Calculated properties

[MACE-MPA-0 (machine-learned potential)] ordered Sn₀.₂₅Si₀.₇₅C (P4̄3m): formation energy per atom = 0.06 eV/atom
[PBEsol] C₂N₃Nb₅ (P6̄m2): formation energy per atom = -0.90 eV/atom
[r²SCAN] La₂O₇Ti₂ pyrochlore (remark: doubtful: it includes the strain energy of another functional's geometry): formation energy per atom = -3.64 eV/atom
[PBEsol] O₃TiY (R3c) (remark: doubtful: it includes the strain energy of another functional's geometry): formation energy per atom = -3.31 eV/atom
[PW91] ordered RuGe₀.₅Si₀.₅ (P2₁) (remark: doubtful: it includes the strain energy of another functional's geometry): formation energy per atom = -0.41 eV/atom
[PBE] Ge3N4 (P31c) (remark: doubtful: it includes the strain energy of another functional's geometry): formation energy per atom = -0.04 eV/atom [lab value: Ge3N4 (phase not stated): formation enthalpy -15.1 kcal/mol (298 K)]
[PBE] Sr3TaNb2O9 (P-3m1) (remark: doubtful: it includes the strain energy of another functional's geometry): formation energy per atom = -2.87 eV/atom
[LDA] tetragonal OSn (remark: doubtful: it includes the strain energy of another functional's geometry): formation energy per atom = -1.38 eV/atom [lab value: formation enthalpy -1.481 eV/atom (298 K, Barin thermochemical tables)]
[PBEsol] CoNiSi₂Ti (I4̄m2): formation energy per atom = -0.67 eV/atom
[rev-vdW-DF2] FeH₂O₂ (P3̄m1): formation energy per atom = -0.97 eV/atom [lab value: formation enthalpy -569 kJ/mol (298 K, precipitate)]
[PBE] Ca₂CdMg₂O₅ (Immm) (remark: doubtful: it includes the strain energy of another functional's geometry): formation energy per atom = -2.39 eV/atom
[revTPSS] TiSnS4 (Imma) (remark: doubtful: it includes the strain energy of another functional's geometry): formation energy per atom = -0.84 eV/atom
[PBEsol] Al₄OsRu (C2/m): formation energy per atom = -0.61 eV/atom
[PBE+D3(BJ)] BiSbSe₂Te (R3m): formation energy per atom = -0.25 eV/atom
[PET-OMat-S (machine-learned potential)] Fe₃GeHfMn₃Si₅ (P1) (remark: not the ground state): formation energy per atom = -0.45 eV/atom
[LDA] ordered Zr₀.₅Ti₀.₅N (R3̄m): formation energy per atom = -2.14 eV/atom